When α-PbO2-type H$_2$Mg (started as Pbcn) is calculated with r2SCAN meta-GGA, the G$_{Hill}$ is 37.04 GPa, the Hill Young's modulus E$_H$ is 89.75 GPa, the total energy with respect to the rutile-type structure is 2.13 meV per atom, the Poisson's ratio (Hill) is 0.212 and the longitudinal sound speed in the polycrystalline material is 8.254 km s⁻¹.
We ran PET-OMat-S (machine-learned potential) on Pt$_3$Ru$_2$ in #166 and found that its G$_{Hill}$ is 93.88 GPa, its Hill Young's modulus E$_H$ is 250.9 GPa, its single-crystal elastic constant C11 is 441.9 GPa, its single-crystal elastic constant C12 is 195.2 GPa, its single-crystal elastic constant C13 is 156.3 GPa and its single-crystal elastic constant C33 is 403.4 GPa.
Experiment gives Sr (Fm-3m) a shear modulus of 6.08 GPa (fcc, 298 K, annealed), a Young's modulus of 15.7 GPa (fcc, 300 K, annealed), a C11 of 17 GPa (from measured phonon spectra), a C12 of 12.04 GPa (from measured phonon spectra), a C44 of 9.9 GPa (from measured phonon spectra) and a Poisson's ratio of 0.28 (α (A1), 298 K). When Sr in Fm-3m is calculated with PET-OMAD-S (machine-learned potential), the G$_{Hill}$ is 6.41 GPa, the Hill Young's modulus E$_H$ is 16.25 GPa, the single-crystal elastic constant C11 is 14.97 GPa, the single-crystal elastic constant C12 is 9.98 GPa, the single-crystal elastic constant C44 is 11.80 GPa and the Poisson's ratio (Hill) is 0.267.
When O$_2$Sc$_2$Se in #164 is calculated with MACE-MPA-0 (machine-learned potential), the G$_{Hill}$ is 72.79 GPa, the Hill Young's modulus E$_H$ is 182.8 GPa, the single-crystal elastic constant C11 is 220.1 GPa, the single-crystal elastic constant C12 is 84.54 GPa, the single-crystal elastic constant C13 is 75.44 GPa and the single-crystal elastic constant C33 is 210.4 GPa.
We ran Stillinger-Weber (force field) on Cd$_3$S$_4$Te$_2$Zn$_3$ in #156 and found that its G$_{Hill}$ is 35.69 GPa, its Hill Young's modulus E$_H$ is 92.59 GPa, its single-crystal elastic constant C11 is 134.8 GPa, its single-crystal elastic constant C12 is 55.39 GPa, its single-crystal elastic constant C13 is 45.87 GPa and its single-crystal elastic constant C33 is 122.1 GPa.
When GaInS$_2$Te in #9 is calculated with DFT (PBEsol), the G$_{Hill}$ is 12.24 GPa, the Hill Young's modulus E$_H$ is 30.88 GPa, the maximum zone-centre phonon frequency ω$_{max}$ of the modelled cell is 372.5 cm-1, the mixing energy relative to Ga$_2$S$_2$Te and In$_2$S$_2$Te in the Cc structure is 9.680 meV per atom, the Poisson's ratio (Hill) is 0.261 and the longitudinal sound speed in the polycrystalline material is 2.898 km s⁻¹.
When α-CdSO4 in Pmn21 is calculated with PET-OMAD-S (machine-learned potential), the G$_{Hill}$ is 25.81 GPa, the Hill Young's modulus E$_H$ is 67.62 GPa, the Poisson's ratio (Hill) is 0.310, the longitudinal sound speed in the polycrystalline material is 4.473 km s⁻¹, the S-wave velocity of the polycrystalline material is 2.348 km s⁻¹ and the Θ$_D$ (elastic) is 338.5 K.
When AgCuNiTa in #119 is calculated with MACE-MPA-0 (machine-learned potential), the G$_{Hill}$ is 50.94 GPa, the Hill Young's modulus E$_H$ is 139.0 GPa, the single-crystal elastic constant C11 is 191.9 GPa, the single-crystal elastic constant C12 is 157.6 GPa, the single-crystal elastic constant C13 is 151.7 GPa and the single-crystal elastic constant C33 is 234.2 GPa.
When BCK in #194 is calculated with DFT (PBEsol), the G$_{Hill}$ is 102.1 GPa, the Hill Young's modulus E$_H$ is 241.1 GPa, the single-crystal elastic constant C11 is 392.2 GPa, the single-crystal elastic constant C12 is 65.67 GPa, the single-crystal elastic constant C13 is -0.35 GPa and the single-crystal elastic constant C33 is 257.6 GPa.
We ran PET-OMat-S (machine-learned potential) on MnNbO$_7$Sc$_2$ in #8 and found that its G$_{Hill}$ is 42.61 GPa, its Hill Young's modulus E$_H$ is 112.9 GPa, its Poisson's ratio (Hill) is 0.325, its longitudinal sound speed in the polycrystalline material is 6.616 km s⁻¹, its S-wave velocity of the polycrystalline material is 3.371 km s⁻¹ and its Θ$_D$ (elastic) is 465.7 K.
We ran PET-OMAD-S (machine-learned potential) on CaO$_6$PtW in #149 and found that its G$_{Hill}$ is 40.04 GPa, its Hill Young's modulus E$_H$ is 106.2 GPa, its single-crystal elastic constant C11 is 185.8 GPa, its single-crystal elastic constant C12 is 98.42 GPa, its single-crystal elastic constant C13 is 74.79 GPa and its single-crystal elastic constant C33 is 106.5 GPa.
We ran PET-MAD-S 1.6 (machine-learned potential) on MgPdRhZn in #216 and found that its G$_{Hill}$ is 65.87 GPa, its Hill Young's modulus E$_H$ is 169.8 GPa, its single-crystal elastic constant C11 is 195.4 GPa, its single-crystal elastic constant C12 is 103.7 GPa, its single-crystal elastic constant C44 is 83.96 GPa and its Poisson's ratio (Hill) is 0.289.
When Br$_3$IPt in #12 is calculated with rVV10, the G$_{Hill}$ is 12.80 GPa, the Hill Young's modulus E$_H$ is 33.47 GPa, the maximum zone-centre phonon frequency ω$_{max}$ of the modelled cell is 199.0 cm-1 and the Poisson's ratio (Hill) is 0.307.
When Mg4SnSb in P4/mmm is calculated with MACE-MPA-0 (machine-learned potential), the G$_{Hill}$ is 10.92 GPa, the Hill Young's modulus E$_H$ is 30.04 GPa, the single-crystal elastic constant C11 is 57.07 GPa, the single-crystal elastic constant C12 is 32.18 GPa, the single-crystal elastic constant C13 is 32.97 GPa and the single-crystal elastic constant C33 is 52.54 GPa.
We ran r2SCAN meta-GGA on MgCdTe2 in I-42d and found that its G$_{Hill}$ is 13.84 GPa, its Hill Young's modulus E$_H$ is 37.13 GPa, its single-crystal elastic constant C11 is 49.95 GPa, its single-crystal elastic constant C12 is 33.33 GPa and its single-crystal elastic constant C13 is 33.43 GPa.
When Mg3BN3 in P63/m is calculated with MACE-MPA-0 (machine-learned potential), the G$_{Hill}$ is 77.57 GPa, the Hill Young's modulus E$_H$ is 191.1 GPa, the ΔE relative to P63/mmc is 29.58 meV per atom, the Poisson's ratio (Hill) is 0.231, the longitudinal sound speed in the polycrystalline material is 8.747 km s⁻¹ and the S-wave velocity of the polycrystalline material is 5.170 km s⁻¹.